According to r²SCAN, monoclinic La1 S4 Zr2 (P2/m) has a bulk modulus B0 of 81 GPa.

According to r²SCAN, orthorhombic B2 Gd1 Mo1 (Pnma) has a bulk modulus B0 of 174 GPa.

According to GGA-PBE, hexagonal C3 Mo2 V1 (P6_3/mmc) has a bulk modulus B0 of 327 GPa.

At the r2SCAN+rVV10 level, orthorhombic caesium platinide (Cs2Pt) (Pnma) shows a bulk modulus B0 of 17 GPa.

At the r2SCAN+rVV10 level, tetragonal Ag1 Hg2 In1 Te4 (I-42m) shows a bulk modulus B0 of 44 GPa.

At the r2SCAN+rVV10 level, cubic dimagnesium stannide shows a bulk modulus B0 of 47 GPa. In experiments on it, the bulk modulus is 41.3 GPa (single crystal, from measured single-crystal elastic constants).

At the r²SCAN level, cubic Be4 Mn1 Si1 (F-43m) shows a bulk modulus B0 of 145 GPa.

At the r²SCAN level, rhombohedral Cu1 La1 O3 (R-3c) shows a bulk modulus B0 of 175 GPa.

According to r2SCAN+rVV10, monoclinic O2 Pb1 Rb1 Tl1 (C2/m) has a bulk modulus B0 of 33 GPa.

At the r²SCAN level, orthorhombic B4 Fe2 Ta1 V3 (Amm2) shows a bulk modulus B0 of 261 GPa.

According to r²SCAN, NpCo2 (R3m) has a bulk modulus B0 of 110 GPa.

According to r²SCAN, monoclinic Al4 Be3 O9 (Cm) has a bulk modulus B0 of 203 GPa.